Simulation summary

When ScGaP2O8 (P-4) (+2% biaxial strain in the (001) plane) is calculated with r2SCAN, the atomic volume is 17.5 Å^3/atom.
We ran PBEsol on In3Ga2P2As3 (R3m) (biaxially strained by -0.5% in the (0001) plane) and found that its atomic volume is 24.7 Å^3/atom.
We ran PBE on CrMnO4 (Cmmm) and found that its atomic volume is 9.5 Å^3/atom. When CrMnO4 (Cmcm) is measured, the volume is 12.84 Å³/atom (298 K, diffraction).
When PdNi2 (Immm) (biaxially strained by -1% in the (010) plane) is calculated with PBEsol, the atomic volume is 11.8 Å^3/atom.
When BiNbTe4 (Imma) (biaxially strained by +0.5% in the (010) plane) is calculated with PBEsol, the atomic volume is 32.6 Å^3/atom.
When δ′-dititanium nitride (I41/amd) (biaxially strained by +0.8% in the (001) plane) is calculated with PET-MAD-S 1.6 (machine-learned potential), the atomic volume is 12.7 Å^3/atom. As measured, unstrained Ti2N (I41/amd) has a volume of 12.58 Å³/atom (diffraction).
When zinc oxide (F-43m) (biaxially strained by +3% in the (111) plane) is calculated with LDA, the atomic volume is 11.9 Å^3/atom. Experiment gives unstrained ZnO (P63mc) a volume of 11.80 Å³/atom (diffraction).
We ran PBE on Sc4InN5 (I4/mmm) (biaxially strained by -0.75% in the (001) plane) and found that its atomic volume is 11.7 Å^3/atom.